Computed values

At the DFT (PBEsol) level, intermetallic Li₂AgAl (F4̄3m) shows a density of states within about 0.2 eV of the Fermi level of 0.322 states/eV per atom, a mean Fermi velocity of 9.978 10⁵ m/s, a shear modulus (Hill average) of 30.68 GPa, a Young's modulus (Hill average) of 77.86 GPa, an elastic constant C11 of 74.54 GPa and an elastic constant C12 of 46.96 GPa. At the DFT (PBE) level, Ti₃VO₈ (titanium vanadium oxide) (Cm) (biaxially strained by -1% in the (001) plane) shows a volume of 11.5 Å³/atom. According to HSE06+D3(BJ), InGaO₃ (indium gallium oxide) (R3̄) has a calculated smallest direct gap of 3.606 eV. As measured, InGaO3 (β-Ga2O3 type, C2/m) has a band gap of 3.3 eV (approximate). At the DFT-LDA level, zinc-blende ZnS (F-43m) shows a calculated smallest direct gap of 2.206 eV. Experimentally, it has a band gap of 3.66 eV (zincblende, 300 K). At the MACE-MPA-0+D3(BJ) (machine-learned potential) level, In₄Te₂SeS (P3m1) shows a volume of 31.5 Å³/atom. At the DFT (PBE) level, WMoN2 (Pmm2) shows a formation energy of -0.22 eV/atom. At the DFT (PBE) level, Hf3N2 (R3m) shows a volume of 14.0 Å³/atom. According to PET-OMat-S (machine-learned potential), intermetallic MnPd (C2/m) (under 12 GPa) (remark: doubtful: it relaxed to a cell whose proportions differ from the given one's by over 8%) has a volume of 12.8 Å³/atom. Experimentally, MnPd (P4/mmm) at ambient pressure has a volume of 14.84 Å³/atom (diffraction). At the DFT (PBEsol) level, Cr₂VTe₄ (chromium vanadium telluride) (C2/m) (biaxially strained by -1% in the (001) plane) shows a calculated band gap of 0.00 eV. According to revTPSS, Mn₂STe (R3m) has a density of states within about 0.2 eV of the Fermi level of 0.362 states/eV per atom, a mean Fermi velocity of 1.904 10⁵ m/s, a spin polarisation near the Fermi level of -45.58 % and a largest spin moment on one atom of 4.369 μB. At the DFT (PBE) level, CuInO2 (R3m) shows a formation energy of -0.89 eV/atom. At the DFT (PBE) level, rock-salt zinc oxide (Fm3̄m) shows a calculated smallest direct gap of 1.917 eV. Measurements on ZnO (P63mc) find a band gap of 3.35 eV (300 K). According to DFT (PBEsol), intermetallic OsRuAl₄ (C2/m) (under +2.4% shear between [010] and [100]) has a lowest optical phonon at the zone centre (negative if imaginary) of 130.9 cm⁻¹. At the DFT (PBE) level, Mg₂ZrGeO₆ (R3) shows a formation energy of -2.57 eV/atom. According to rev-vdW-DF2, MoTeO6 (Pmn21) (-1.5% biaxial strain in the (010) plane, other dimensions held) has a mean distance to the nearest neighbour of 1.838 Å, a shortest distance from O to its first shell of neighbours of 1.684 Å and a longest distance from O to its first shell of neighbours of 1.985 Å. At the DFT (PBE) level, bcc palladium shows a density of 11.45 g/cm³, a mean distance to the nearest neighbour of 2.717 Å, a lattice constant a of 3.137 Å and a shortest distance from Pd to another atom of 2.717 Å. Experiment gives Pd (Fm-3m) a density of 12 g/cm³ (near STP). According to DFT (PBE), beta-cobalt (↑↓↑↓ spin stacking of (001) planes) (remark: doubtful: it includes the strain energy of another functional's geometry) has an energy relative to the ferromagnetic start of 181.5 meV per Co atom. According to r2SCAN meta-GGA, B₂NP (C2/m) (under 1.5 GPa) has a calculated smallest direct gap of 1.129 eV. According to PET-MAD-S 1.6 (machine-learned potential), Ta₂Nb₃N₅ (tantalum niobium nitride) (R3̄m) (remark: without LO-TO splitting) has a highest zone-center phonon of 560 cm-1. At the DFT-LDA level, TiTa₂Si₆ (titanium tantalum silicide) (C222) (-2% strain applied along the [010] axis) shows a calculated band gap of 0.00 eV. At the DFT (PBEsol) level, NiAs-type chromium antimonide (↑↓↑↓ spin stacking of (0001) planes) shows a magnetic moment of 0.00 μB/atom. According to rigid-ion Morse (force field), Zn₂SnSiO₆ (R3) has a volume of 10.1 Å³/atom. According to DFT (PBEsol), KLaHfZrO₆ (F4̄3m) has a volume of 13.8 Å³/atom. According to PET-MAD-S 1.6 (machine-learned potential), HfGeSi₂O₈ (C2/m) (remark: without LO-TO splitting) has a highest zone-center phonon of 880 cm-1. At the PET-OMat-S (machine-learned potential) level, intermetallic Nb₃Co (Pm3̄n) (remark: without LO-TO splitting) shows a highest zone-center phonon of 304 cm-1. According to MACE-MPA-0 (machine-learned potential), NaMgSb (sodium magnesium antimonide) (P4/nmm) has a volume of 27.7 Å³/atom. When it is measured, the volume is 27.57 Å³/atom (diffraction). At the revTPSS level, MgPbO₂ (magnesium lead oxide) (P4mm) shows a calculated band gap of 1.97 eV. According to DFT (PBE), CSiO4 (P21) has a volume of 10.4 Å³/atom. At the DFT-LDA level, ScInAl₂O₆ (scandium indium aluminum oxide) (P3̄m1) (under 3 GPa) shows a hole mass (harmonic mean over directions) of 1.558 m_e. According to rev-vdW-DF2, zinc-blende SiGe (remark: without LO-TO splitting) has a highest zone-center phonon of 396 cm-1. As measured, Si0.5Ge0.5 (diamond-type random alloy, Fd-3m) has a highest zone-centre phonon of 490 cm⁻¹ (film, 300 K, Raman scattering). At the DFT (PBEsol) level, MgZnO2 (Cm) (+2% biaxial strain in the (010) plane, other dimensions held) shows a calculated smallest direct gap of 1.585 eV. Experimentally, MgZnO2 (alloy, P63mc) has a band gap of 4.5 eV (film). At the DFT (PBEsol) level, Ca₂HfTeO₆ (C2/m) (remark: doubtful: it includes the strain energy of another functional's geometry) shows a formation energy of -2.61 eV/atom.